DFT results

HgS (P63mc, no. 186), initialized in form 1 of P63mc
functional: LDA
average volume per atom: 24.2 Å³/atom
experiment: HgS (F-43m): volume = 25.05 Å³/atom (diffraction)

NbMo7N8 (P3m1), -2% uniaxial strain along [0001]
functional: PBE
density of states N(E) averaged over approximately EF ± 0.4 eV: 0.428 states/eV per atom
total energy per atom referenced to zero strain: 7.746 meV per atom
uniaxial stress (tension positive): -11.86 GPa